Computed values

Calculations on NaYIn2Br6 in R3 with HSE06 yield an atomic volume of 35.6 Å³ per atom.

With HSE06+BSE, we obtain for YAgF4 in P4/mmm an exciton binding energy (lowest direct state) of 2.126 eV, a reflectivity at 589 nm of 5.871 % and an optical constant n at 589 nm of 1.640.

With r2SCAN, we obtain for VTa2 in I4/mmm a density of electronic states g(E) within roughly 0.2 eV on either side of the Fermi level of 1.481 states/eV per atom, an average band velocity magnitude at EF of 4.105 10⁵ m/s, a Drude ħω_p (rms average over x, y and z) of 7.118 eV, a Drude ħω_p (ab-plane component) of 7.595 eV, a free-carrier plasma energy in the c direction of 6.054 eV and a (ρλ)_avg over directions of 4.764 10⁻¹⁶ Ω m².

With LDA, we obtain for Pt3Te2 in R32 a density of electronic states g(E) within roughly 0.2 eV on either side of the Fermi level of 0.313 states/eV per atom.

With PET-OMAD-S (machine-learned potential), we obtain for Rh2Ge in P-62m a lowest optical phonon frequency at Γ (imaginary shown as negative) of 79.85 1/cm.

Calculations on NaAgTe in Cmme with PBEsol+D3(BJ) (remark: doubtful: it relaxed to a cell whose proportions differ from the given one's by over 8%) yield an atomic volume of 27.7 Å³ per atom.

Calculations on CuPS3 in P42/mnm (under an applied pressure of 2 GPa) with LDA yield a calculated electronic band gap of 0.91 eV. As measured, CuPS3 (P42/mnm) at ambient pressure has a band gap of 2.2 eV (298 K, UV-vis diffuse reflectance).

Calculations on TiSi5Mo2Ru4 in I4/mmm with SevenNet-0 (machine-learned potential) yield a bulk elastic modulus of 247 GPa.

With vdW-DF-C09, we obtain for Ge2RuNbO6 in R3 a calculated electronic band gap of 0.00 eV.

Calculations on SiC (carborundum) in Imm2 ((010) biaxial strain, ε = +0.75%) with PBE0 yield a calculated minimum direct band gap of 3.297 eV. Experimentally, unstrained SiC (cubic, F-43m) has a smallest direct gap of 6.0 eV (300 K).

With PBEsol, we obtain for Cu2SnSSe2 in Cmc21 a ΔEf of -0.28 eV atom⁻¹.

With MACE-MPA-0 (machine-learned potential), we obtain for Y2AgAuTe in P-6m2 (under an applied pressure of 3 GPa) an atomic volume of 25.7 Å³ per atom.

With r2SCAN, we obtain for HfTaZnGa in I-4m2 a ΔEf of -0.23 eV atom⁻¹.

With BEEF-vdW, we obtain for HRhS2 in Pmn21 ((010) biaxial strain, ε = -1%) (remark: without LO-TO splitting) a maximum zone-center phonon frequency (no LO-TO splitting) of 2584 1/cm.

Calculations on Zn6S5O in Pm with AM05 yield an atomic volume of 17.8 Å³ per atom.

Calculations on rutile SnO2 in P42/mnm (at 10 GPa) with PBEsol yield a volume strain εV of -4.627 %.